According to HSE06, cubic BaFeO₃ (Pm3̄m, No. 221) (+2.4% (111) biaxial strain, out-of-plane dimension fixed) has an electronic density of states near the Fermi level (within about 0.2 eV) of 0.099 states/eV per atom, a near-EF spin polarization of 99.85 %, a maximum spin magnetic moment on a single atom of 3.791 μ_B, a strain-induced change in total energy of 15.92 meV atom⁻¹ and a mean in-plane normal stress in the tension-positive convention of 8.179 GPa.

According to PBEsol, BaLiCu₂ (R3m, No. 160) has an electronic density of states near the Fermi level (within about 0.2 eV) of 0.671 states/eV per atom, a mean magnitude of the group velocity on the Fermi surface of 3.175 10⁵ m/s, a Hill shear modulus of 11.30 GPa, a Young's modulus (Voigt–Reuss–Hill average) of 30.47 GPa, an elastic modulus C11 of 71.25 GPa and an elastic modulus C12 of 32.52 GPa.

According to PBEsol, HfTaRh₆ (P4/mmm, No. 123) has an electronic density of states near the Fermi level (within about 0.2 eV) of 0.648 states/eV per atom, a Hill shear modulus of 150.3 GPa, a Young's modulus (Voigt–Reuss–Hill average) of 380.0 GPa, an elastic modulus C11 of 494.1 GPa, an elastic modulus C12 of 113.6 GPa and an elastic modulus C13 of 197.7 GPa.

According to r2SCAN+SOC, AgSn₂ (Fm3̄m, No. 225) (remark: doubtful) has an electronic density of states near the Fermi level (within about 0.2 eV) of 0.488 states/eV per atom and a mean magnitude of the group velocity on the Fermi surface of 10.60 10⁵ m/s.

At the r²SCAN level, CaMgGe (P6₃/mmc, No. 194) shows an electronic density of states near the Fermi level (within about 0.2 eV) of 0.094 states/eV per atom, a Hill shear modulus of 35.17 GPa, a Young's modulus (Voigt–Reuss–Hill average) of 83.30 GPa, an elastic modulus C11 of 117.6 GPa, an elastic modulus C12 of 36.93 GPa and an elastic modulus C13 of 25.96 GPa.

According to r2SCAN+SOC, Si5C (P3m1) (on the lattice of Ge5C) has an electronic density of states near the Fermi level (within about 0.2 eV) of 0.050 states/eV per atom.

At the AM05 level, TaNi₂ (Cmmm, No. 65) shows an electronic density of states near the Fermi level (within about 0.2 eV) of 1.204 states/eV per atom.

At the HISS level, Au₃SeF₂ (Immm, No. 71) shows an electronic density of states near the Fermi level (within about 0.2 eV) of 0.132 states/eV per atom.

According to PBEsol, orthorhombic NiGe (Pnma, No. 62) (uniaxially strained by +2% along [001], zero transverse strain) has an electronic density of states near the Fermi level (within about 0.2 eV) of 0.327 states/eV per atom, a strain-induced change in total energy of 3.081 meV atom⁻¹ and a σ (uniaxial, tension positive) of 3.594 GPa.

According to HSE06, ZrCu₅Ga (P4/mmm, No. 123) (remark: doubtful: it relaxed to a cell whose proportions differ from the given one's by over 8%) has an electronic density of states near the Fermi level (within about 0.2 eV) of 0.255 states/eV per atom.

According to SCAN+rVV10, ZrSnS₂Te₂ (P3m1, No. 156) (+1.5% [112̄0] uniaxial strain) has an electronic density of states near the Fermi level (within about 0.2 eV) of 0.190 states/eV per atom, a strain-induced change in total energy of 0.399 meV atom⁻¹ and a σ (uniaxial, tension positive) of 0.809 GPa.

Measurements on Co4N (Pm-3m) find an ordered moment of 1.75 μB (film, for Co, 17 K, polarised neutron reflectivity at 0.5 T). At the r²SCAN level, Co₄N (Pm3̄m, No. 221) (uniaxially strained by +2% along [111], zero transverse strain) shows an electronic density of states near the Fermi level (within about 0.2 eV) of 0.878 states/eV per atom, a near-EF spin polarization of -77.75 %, a maximum spin magnetic moment on a single atom of 2.108 μ_B, a strain-induced change in total energy of 2.643 meV atom⁻¹ and a σ (uniaxial, tension positive) of 5.162 GPa.